First-principles data

PBE gives Ni6Si2B [#189] a mean atomic volume of 10 Å³/atom. In experiments on it, the volume is 10.38 Å³/atom (diffraction).
PBEsol gives Cd3Si8C8 [#156] a heat of formation of -0.2 eV per atom.